According to PBEsol, ZrAl2ZnN4 (space group Pm) (remark: doubtful) has a hole effective mass (harmonic mean over directions) of 2.448 m₀. At the HSE06 level, ZrPo (space group P63/mmc) (+0.5% uniaxial strain along [1-100]) (remark: doubtful) shows a Fermi velocity averaged over the Fermi surface of 4.124 10⁵ m/s. According to PET-OMAD-S (machine-learned potential), CGe2Si5 (space group Pmm2) has an atomic volume of 17.7 Å³ per atom. According to HSE06, ZnPbMg2Te4 (space group Cm) (on the lattice of Mg2CdZnTe4) has a calculated Eg of 1.11 eV. According to HSE06+D3, C3H3BrN2O3 (space group P21/m) (-0.5% biaxial strain in the (001) plane) has an atomic volume of 12.2 Å³ per atom. At the HSE06 level, ZrTi2Pt3Si3 (space group P3m1) shows a lattice parameter along the a axis of 4.187 Å, a c-axis length of 10.29 Å, a ρ of 9.098 g cm⁻³, a nearest-neighbor distance averaged over all atoms of 2.527 Å, a shortest Ti–neighbor distance in the first coordination shell of 2.502 Å and a maximum distance from Ti to its first-shell neighbors of 2.560 Å. At the PBEsol level, Ta3WB4 (space group Cm) (Imm2 order) shows an atomic volume of 10.9 Å³ per atom. At the r²SCAN level, MnMoAs (space group P4/nmm) (+1.5% uniaxial strain along [100]) shows a DOS within ~0.4 eV of EF of 0.563 states/eV per atom and a max. atomic spin moment ms of 3.569 μB. According to AM05, Tl2ZnSnSe4 (space group I-42m) has an electron effective mass m* of 0.39 m₀. At the AM05 level, rock-salt LaP (space group Fm-3m) shows a calculated Eg of 0.00 eV. According to TPSS, ZrCdSi2O7 (space group C2) (-1.5% uniaxial strain along [100]) has a calculated Eg of 3.96 eV. At the r²SCAN level, Co2Pt2Mo3Ta (space group Fmm2) shows a DOS within ~0.2 eV of EF of 0.549 states/eV per atom. At the r²SCAN level, SnIn2Ni4 (space group R-3m) shows a calculated Eg of 0.00 eV. At the LDA level, ordered NaTaSe1.5S0.5 (space group P3m1) (+2% biaxial strain in the (0001) plane) shows a calculated Eg (direct) of 1.019 eV. At the LDA level, HgPtBa2N (space group P4/mmm) shows a formation enthalpy of -0.72 eV atom⁻¹. At the DD-RSH-CAM level, Sc2S2Se (space group Immm) shows a calculated Eg (direct) of 2.841 eV. At the LDA level, Zr3Au2In (space group P4/mmm) (+2% uniaxial strain along [001]) shows a DOS within ~0.2 eV of EF of 0.814 states/eV per atom and an axial stress under uniaxial loading (tensile positive) of 1.066 GPa. According to rVV10, AlSbSe4 (space group C2/m) has a mean distance d_avg of the 6 nearest atoms from the Al site of 2.607 Å. At the PET-OMat-S (machine-learned potential) level, AlFe3Mo2 (space group P4/mmm) (remark: without LO-TO splitting) shows a top zone-centre optical mode of 340 cm^-1. According to r²SCAN+rVV10, C6H16I2N2Pd (space group C2/c) (at 4 GPa) has a lattice parameter along the a axis of 7.484 Å, a length of lattice vector b of 14.09 Å, a c-axis length of 9.678 Å, a ρ of 3.248 g cm⁻³, a nearest-neighbor distance averaged over all atoms of 1.265 Å and a shortest Pd–neighbor distance in the first coordination shell of 2.101 Å. In the lab, C6H16I2N2Pd (C2/c) shows a = 7.927, b = 14.691, c = 10.531 Å (single crystal, 100 K, single-crystal X-ray diffraction, on the paper's own axes). According to r²SCAN, chalcopyrite TlCuTe2 (+1.12% shear strain between [100] and [001]) has a nearest-neighbor distance averaged over all atoms of 2.658 Å, a shortest Te–neighbor distance in the first coordination shell of 2.573 Å and a maximum distance from Te to its first-shell neighbors of 2.578 Å. At the WC level, CuNiPtSc (space group Pmmm) shows a DOS within ~0.2 eV of EF of 0.241 states/eV per atom and a Fermi velocity averaged over the Fermi surface of 3.707 10⁵ m/s. At the PBEsol level, Zn2PbTl2S4 (space group C2/m) shows a hole effective mass (harmonic mean over directions) of 0.617 m₀. At the WC level, CuSb2PtO6 (space group R3) (remark: doubtful: it includes the strain energy of another functional's geometry) shows a formation enthalpy of -0.82 eV atom⁻¹. At the optB88-vdW level, ordered Hf0.5Ti0.5GeO4 (space group Imm2) (+0.75% biaxial strain in the (001) plane) shows a calculated Eg of 1.57 eV. According to PBEsol, PdPtCo6 (space group Cm) has an atomic volume of 11.7 Å³ per atom. At the r²SCAN level, Sr4PBiSe (space group I4mm) shows an electron effective mass m* of 0.12 m₀. At the PET-OMAD-S (machine-learned potential) level, Pt7Ge (space group Fm-3m) shows a formation enthalpy of -0.15 eV atom⁻¹. According to AM05, AgAsF4 (space group Pmn2_1) (on the lattice of AgSbF4) has a calculated Eg of 2.02 eV. According to PET-OMat-S+D3(BJ) (machine-learned potential), Mg4Zn2S3Te3 (space group P3m1) (on the lattice of Cd4Zn2S3Te3) has a Voigt–Reuss–Hill shear modulus of 17.25 GPa, an E_Hill of 44.92 GPa, an elastic stiffness coefficient c11 of 68.65 GPa, an elastic stiffness coefficient c12 of 26.28 GPa, an elastic stiffness coefficient c13 of 19.50 GPa and an elastic stiffness coefficient c33 of 71.85 GPa. At the PBEsol level, Cu3Te2 (space group Cmcm) shows a DOS within ~0.2 eV of EF of 0.457 states/eV per atom. At the PBEsol level, BaAu2Pb2 (space group P21/m) shows a DOS within ~0.2 eV of EF of 0.471 states/eV per atom.